First-principles data

LDA (VWN) gives wurtzite GaAs (No. 186) a calculated band gap of 0.25 eV. Experiment gives GaAs (phase not stated) a band gap of 1.5 eV (onset of fitted square-root DOS curve after zero-loss subtraction, EELS). GLLB-SC predicts that trigonal S1 Se1 Zn2 (No. 156) ((0001)-plane biaxial strain: -2.4%) has a calculated band gap of 2.42 eV. r2SCAN meta-GGA gives orthorhombic Au1 Th1 (No. 63) ((001)-plane biaxial strain: +1.5%) a calculated band gap of 0.00 eV. GFN1-xTB (tight binding) predicts that W3MoSe8 (Pmm2) (-0.8% uniaxial strain along [100]) has a calculated band gap of 1.20 eV. rev-vdW-DF2 predicts that trigonal Mo4 Se1 Te7 (No. 156) (+1.5% (0001) biaxial strain, out-of-plane dimension fixed) has a calculated band gap of 0.26 eV. r2SCAN meta-GGA gives cubic Cs2 I6 In1 K1 (No. 225) ((001)-plane biaxial strain: +2.4%) a calculated band gap of 1.68 eV. DFT (PBE) gives B20 RuGe ([110] axis strained uniaxially by -3%) a calculated band gap of 0.00 eV. Experimentally, unstrained RuGe (B20 cubic, P213) has a band gap of 0.15 eV (ceramic, electrical resistivity). HSE06@PBE predicts that β-GaSe (P63/mmc) has a calculated band gap of 1.60 eV. When it is measured, the band gap is 2.0 eV. HSE06@PBE gives an ultrathin sheet of Mo1 O3 (under an in-plane biaxial strain of +2%) a calculated band gap of 3.55 eV. HSE06@PBE predicts that monoclinic Cd6 S3 Se2 Te1 (No. 8) ([100] axis strained uniaxially by -1%) has a calculated band gap of 1.25 eV. PBE+rVV10L predicts that rhombohedral Ca1 Cd1 Ge2 Li4 (No. 166) has a calculated band gap of 0.00 eV. DFT (PBEsol) gives defect chalcopyrite CdGa2Se4 (I-4) (-1.5% biaxial strain in the (001) plane) a calculated band gap of 1.26 eV. Experimentally, unstrained CdGa2Se4 (I-4) has a band gap of 2.43 eV. WC predicts that TiO2-II ([001] axis strained uniaxially by +0.8%) has a calculated band gap of 2.59 eV. Measurements on TiO2 (Pbcn) find an optical gap of 3.18 eV (nanostructure, roughly, taken as an indirect gap, at an unstated temperature, by EELS and diffuse reflectance, on a nanocrystalline powder). PBE+D3 gives Ba2AgO6I (Fm-3m) a calculated band gap of 0.00 eV. WC predicts that Ni9Al2Ge (P-3m1) has a calculated band gap of 0.00 eV. DFT (PBEsol) gives CoAg2Cu2 (R3m) a calculated band gap of 0.00 eV. HSEsol predicts that trigonal Bi4 Ge1 Te7 (No. 164) has a calculated band gap of 0.67 eV. Experiment gives Bi4 Ge1 Te7 (P-3m1) a band gap of 0.21 eV (powder, temperature dependence of resistivity in the intrinsic region). HSE06 hybrid DFT gives an ultrathin sheet of Nb1 S2 a calculated band gap of 0.00 eV. DFT (PBEsol) gives monoclinic Al3 As4 In1 (No. 8) (under uniaxial strain of +2% in the [001] direction, other dimensions fixed) a calculated band gap of 0.99 eV. vdW-DF gives Nb3WIr4Si4 (Pm) a calculated band gap of 0.00 eV. HSE06@PBE gives trigonal Al4 S1 Se2 Te1 (No. 143) ((0001)-plane biaxial strain: +2%) a calculated band gap of 1.65 eV. DFT (PBE) gives LiAg3O2 (Ibam) a calculated band gap of 0.84 eV. GW (G₀W₀@PBEsol) gives cubic CaTiO3 a calculated band gap of 3.50 eV. In the lab, CaTiO3 (Pnma) shows a band gap of 3.2 eV (powder, 295 K, UV-vis absorption). revPBE predicts that Hf4ZnSn (C2/m) (+3% biaxial strain in the (001) plane) has a calculated band gap of 0.00 eV.